Calculations on CoMn2O3 (Immm) with GGA-PBEsol yield a volume of 9.7 Å³ per atom.
With PET-OMAD-S (machine-learned potential), we obtain for TiGeO4 (Cmmm) a volume of 9.9 Å³ per atom.
Calculations on Ta2TiSi6 (C222) with GGA-PBEsol yield a volume of 14.2 Å³ per atom.
With r2SCAN+D3(BJ), we obtain for W4As4I3Br (Pm) a volume of 22.7 Å³ per atom.
Calculations on In8Al4P10SbAs (Cm) with PBE+D3 yield a volume of 25.0 Å³ per atom.
With MACE-MPA-0 (machine-learned potential), we obtain for ordered GaP0.75As0.25 (Amm2) a volume of 21.5 Å³ per atom.
Calculations on GeSeS (I212121) with GGA-PBEsol yield a volume of 25.1 Å³ per atom.
Calculations on In3AlSe4 (I-42m) with PW91 yield a volume of 28.3 Å³ per atom.
Calculations on lautite (CuAsS) with GGA-PBEsol yield a volume of 18.9 Å³ per atom. Measurements on it find a volume of 19.35 Å³/atom (298 K, diffraction).
Calculations on BeMnTi2 (Fm-3m) with GGA-PBE yield a volume of 13.1 Å³ per atom.
Calculations on NbTiO4 (Cmmm) with MACE-MPA-0 (machine-learned potential) yield a volume of 11.5 Å³ per atom.
Calculations on ordered Hf0.25Zr0.75O2 (Immm) with r²SCAN yield a volume of 12.8 Å³ per atom.
With vdW-DF-C09, we obtain for hcp Mg a volume of 22.6 Å³ per atom. In experiments on Mg (P63/mmc), the volume is 23.24 Å³/atom (diffraction).
Calculations on Al5P2As3 (I-4m2) with PET-MAD-S 1.6 (machine-learned potential) yield a volume of 21.9 Å³ per atom.
With GGA-PBEsol, we obtain for AgZrGe (I4/mmm) a volume of 17.9 Å³ per atom.
Calculations on WSeTe (R3m) with MACE-MPA-0+D3(BJ) (machine-learned potential) yield a volume of 22.0 Å³ per atom.
With MACE-MPA-0 (machine-learned potential), we obtain for TiZrPb2O6 (I4mm) a volume of 14.2 Å³ per atom.
With rigid-ion Morse (force field), we obtain for normal spinel SnMg2O4 a volume of 11.6 Å³ per atom.
With MACE-MPA-0 (machine-learned potential), we obtain for AlBP2 (P-4m2) a volume of 15.8 Å³ per atom.
Calculations on AlNiCu (I4mm) with GGA-PBE yield a volume of 12.2 Å³ per atom.
Calculations on LuLaNa2O4 (I-4m2) with RPBE yield a volume of 15.2 Å³ per atom.
With PET-OMat-S+D3(BJ) (machine-learned potential), we obtain for coloradoite (HgTe) a volume of 35.2 Å³ per atom. As measured, it has a volume of 33.50 Å³/atom (diffraction).
With GGA-PBE, we obtain for NaCl-type InP a volume of 21.1 Å³ per atom. In the lab, InP (F-43m) shows a volume of 25.27 Å³/atom (diffraction).
Calculations on Sn2Mg3SiN6 (P31m) with GGA-PBE yield a volume of 13.1 Å³ per atom.
Calculations on Mg2ZnCd3O6 (Cm) with PBE+D3 yield a volume of 14.3 Å³ per atom.
Calculations on SnNi3 (Pmmn) with MACE-MPA-0 (machine-learned potential) yield a volume of 12.9 Å³ per atom. Experimentally, SnNi3 (Fm-3m) has a volume of 13.37 Å³/atom (diffraction).
With GGA-PBE, we obtain for MgTe (F-43m) a volume of 34.4 Å³ per atom. Experiment gives MgTe (P63mc) a volume of 32.42 Å³/atom (diffraction).
With GGA-PBE, we obtain for AuPTeI (Pmc21) a volume of 29.7 Å³ per atom.
Calculations on BiSn2Ni6Sb (Pmm2) with SevenNet-l3i5 (machine-learned potential) yield a volume of 16.3 Å³ per atom.
With PET-OMat-S (machine-learned potential), we obtain for Al4TaTi (P2/m) a volume of 16.0 Å³ per atom.
With Buckingham (force field), we obtain for TiO2 (P3121) a volume of 21.4 Å³ per atom. Measurements on TiO2 (P42/mnm) find a volume of 10.40 Å³/atom (diffraction).
Calculations on Au (Im-3m) with EAM (force field) yield a volume of 17.3 Å³ per atom. When Au (Fm-3m) is measured, the volume is 16.96 Å³/atom (diffraction).